{"compound": "ordered Mg0.625Zn0.375", "space_group": "Amm2", "method": "PBE", "D_calc [g/cm3]": 3.447, "mean nearest-neighbour distance [Å]": 2.934, "lattice parameter along the a axis [Å]": 4.832, "lattice parameter b [Å]": 6.161, "lattice constant c [Å]": 10.28, "average distance d_avg from Zn to the 12 nearest atoms [Å]": 2.996}
{"compound": "W2Se3Te", "space_group": "P3m1", "system": "Ta substituting for W (next to 6 Se), 1 in 8", "method": "rev-vdW-DF2", "remark": "doubtful: it includes the strain energy of another functional's geometry", "substitution energy [eV]": -1.0}
{"compound": "orthorhombic PtSi", "space_group": "Pnma", "system": "aluminum at the silicon position, Al doping level: 25%", "method": "r2SCAN", "lattice parameter along the a axis [Å]": 5.569, "lattice parameter b [Å]": 3.612, "lattice constant c [Å]": 6.025, "mean distance between the dopant and its 8 nearest neighbours [Å]": 2.625, "per-atom volume change ΔV/V0 [%]": 0.353}
{"compound": "alpha-cristobalite SiO2", "space_group": "P43212", "system": "(100) surface, 7.6 Å film", "measured": "bulk SiO2 (P42/mnm): optical gap 8.75 eV (single crystal, 290 K, optical absorption threshold)", "method": "HSE06@PBE", "theoretical minimum direct band gap [eV]": 7.368}
{"compound": "ZrGeSb (101) surface", "space_group": "P4/nmm", "system": "6.9 Å thick film", "method": "PBEsol", "mean nearest-neighbour distance [Å]": 2.772, "separation of the film's two opposite outermost atomic planes [Å]": 5.831, "minimum atomic pair distance r_min [Å]": 2.591}
{"compound": "AlInSc3N5 (aluminum indium scandium nitride)", "space_group": "Imm2", "method": "PET-OMat-S+D3(BJ) (machine-learned potential)", "mean atomic volume [A^3/atom]": 11}
{"compound": "Sc3TiN4 (scandium titanium nitride)", "space_group": "Pm-3m", "system": "neutral titanium on the scandium site, 32-atom supercell, referenced to the pure elements", "method": "PBE", "formation energy E_f [eV]": 0.3}
{"compound": "ZrPtGe", "space_group": "F-43m", "system": "(110) surface, 4.3 Å film", "method": "WC", "E_vac − E_CBM [eV]": 3.7}
{"compound": "ordered Mg0.8Zn0.2O", "space_group": "R-3m", "system": "gallium at the zinc position, site fraction 1/4", "method": "PBEsol", "substitution energy [eV]": 1.4}
{"compound": "GeSiO4", "space_group": "Cmmm", "system": "(100) surface, 6.1 Å film", "method": "WC", "E_vac − E_CBM [eV]": 4.9}
{"compound": "Sn2Si4CGe5", "space_group": "P1", "system": "neutral tin self-interstitial, 24-atom supercell, referenced to the pure elements", "method": "LDA", "remark": "doubtful: it includes the strain energy of another functional's geometry", "formation energy E_f [eV]": 1.9}
{"compound": "Si9C", "space_group": "R3m", "method": "Tersoff (force field)", "mean atomic volume [A^3/atom]": 18}